Simulation summary

Q: What does GGA-PBEsol give for a two-dimensional structure of Ti₄SeS₇ (uniaxial Δa/a_0 = -1.5%, with a the shortest lattice vector)?
A: The out-of-plane distance between the outermost atoms is 3.066 Å.

Task: estimate the rVV10 result for SnPt3S4Se4 (P2/m).
Answer: average volume per atom 22 A^3/atom

Q: What does PET-MAD-S 1.6 (machine-learned potential) give for CdZnPF (P6̄m2, No. 187)?
A: The elastic constant C44 is 23.15 GPa, the Poisson's ratio from the Hill-averaged bulk and shear moduli is 0.327, the longitudinal sound speed in the polycrystalline material is 4.698 km s⁻¹, the transverse elastic wave velocity in the polycrystal is 2.383 km s⁻¹ and the Debye temperature (elastic) is 300.7 K.

Q: What does MACE-MPA-0 (machine-learned potential) give for Al2GaBAs4 (P-42m) (-1.2% biaxial strain in the (001) plane)?
A: The energy relative to the unstrained structure is 2.006 meV per atom and the mean in-plane stress (negative in compression) is -1.284 GPa.

Task: estimate the GGA-PBEsol result for MgSc2GeO6 (P21/c) (at 5 GPa).
Answer: average volume per atom 10 A^3/atom

Q: What does GGA-PBE give for a two-dimensional structure of InGaSe₂ (biaxial strain ε_∥ = -1.5%)?
A: The energy relative to the unstrained structure is 3.953 meV per atom and the average in-plane stress σ_2D (+ tensile, − compressive) is -1.173 N/m.

Task: estimate the SevenNet-l3i5 (machine-learned potential) result for TaNb2AsO10 (P4mm) (remark: without LO-TO splitting).
Answer: top zone-centre optical mode 993 1/cm

Task: estimate the PBE+D3(BJ) result for SbB₅N₆ (R32, No. 155).
Answer: mass density 3.485 g/cm³, mean NN distance 1.527 Å, unit-cell edge length a 4.682 Å, unit-cell parameter c 19.57 Å and average distance from the Sb site to its 3 nearest neighbors 2.060 Å

Q: What does GGA-PBE give for CdZnO₂ (R3m, No. 160) ([0001] axis strained uniaxially by +1%)?
A: The average lateral strain is -0.365 %.

Task: estimate the GGA-PBE result for Cs3Sb2Cl9 (P-3m1) (on the lattice of Cs3Sb2Br9).
Answer: calculated minimum direct band gap 2.692 eV
In experiments on unstrained Cs3Sb2Cl9 (orthorhombic beta phase, Pnma), the optical gap is 2.98 eV (UV-vis diffuse reflectance).

Task: estimate the r2SCAN meta-GGA result for Ba₂LaTaO₆ (R3̄, No. 148) (biaxially strained by +3% in the (0001) plane).
Answer: energy relative to the unstrained structure 20.48 meV per atom and mean in-plane stress (negative in compression) 6.615 GPa

Task: estimate the GGA-PBE result for Hf₂Fe₄InAs (R3̄m, No. 166) (remark: doubtful).
Answer: ΔH_f -0.1 eV atom⁻¹

Task: estimate the PBE+D3(BJ) result for NbO₂ (R3̄m, No. 166).
Answer: average volume per atom 12 A^3/atom
Experimentally, NbO2 (I41/a) has a volume of 11.72 Å³/atom (diffraction).

Q: What does GFN1-xTB (tight binding) give for wurtzite GaP (P6₃mc, No. 186) (biaxially strained by -0.75% in the (0001) plane)?
A: The energy relative to the unstrained structure is 1.283 meV per atom and the mean in-plane stress (negative in compression) is -1.230 GPa.

Task: estimate the PET-MAD-S 1.6+D3(BJ) (machine-learned potential) result for Cd₄HgS₅ (Imm2, No. 44) (biaxially strained by +3% in the (001) plane) (remark: without LO-TO splitting).
Answer: top zone-centre optical mode 292 1/cm

Task: estimate the GGA-PBE result for fluorite-type NiSi₂.
Answer: elastic constant C44 70.00 GPa, Poisson's ratio from the Hill-averaged bulk and shear moduli 0.351, longitudinal sound speed in the polycrystalline material 6.646 km s⁻¹, transverse elastic wave velocity in the polycrystal 3.185 km s⁻¹ and Debye temperature (elastic) 448.4 K